Computed values

At the PBEsol level, Nb4Pt in R-3m shows a volume per atom of 16.9 A^3/atom.
At the PBEsol level, orthorhombic CsKNbVN₄ in Pmm2, orthorhombic (superlattice, 2/2 stacking) shows a volume per atom of 19.4 A^3/atom.
According to r2SCAN, tetragonal LaSeF has a volume per atom of 20.6 A^3/atom.
At the PBEsol level, orthorhombic ordered Sn₀.₅Ge₀.₅O₂ in Cmmm, orthorhombic shows a volume per atom of 10.8 A^3/atom.
At the HSE06 level, tetragonal Hf₂CrCd in P4/mmm, tetragonal shows a volume per atom of 19.1 A^3/atom.
According to WC, rock-salt CdS has a volume per atom of 19.8 A^3/atom. When CdS (F-43m) is measured, the volume is 24.81 Å³/atom (diffraction).
According to r2SCAN, monoclinic VPdIr₄ in C2/m, monoclinic has a volume per atom of 14.1 A^3/atom.
At the PBEsol level, orthorhombic MgGeSbAs in I2₁2₁2₁, orthorhombic (superlattice, 1/1 stacking) shows a volume per atom of 27.7 A^3/atom.
According to MACE-MPA-0 (machine-learned potential), wolframite-type ScNbO₄ in P2/c, monoclinic has a volume per atom of 12.1 A^3/atom.
At the r2SCAN level, tetragonal HfTiRhAu₃ in P4mm, tetragonal (superlattice, 2/2 stacking) shows a volume per atom of 17.0 A^3/atom.
At the r2SCAN level, NbSe in P-6m2 shows a volume per atom of 17.8 A^3/atom.
At the PBEsol level, PtGe2 in Pnnm shows a volume per atom of 17.4 A^3/atom. Experiment gives it a volume of 17.39 Å³/atom (diffraction).
According to PBEsol, trigonal In₂AlGaN₃As in P3m1, trigonal (superlattice, 1/1 stacking) has a volume per atom of 15.7 A^3/atom.
At the PBEsol level, cubic Nb₆AlSb in Pm-3, cubic (superlattice, 1/1 stacking) shows a volume per atom of 17.5 A^3/atom.
At the HSE06 level, CdY3Al2 in P4/mmm shows a volume per atom of 24.3 A^3/atom.
According to HSE06, BaCdSb2 in P4/nmm has a volume per atom of 32.3 A^3/atom.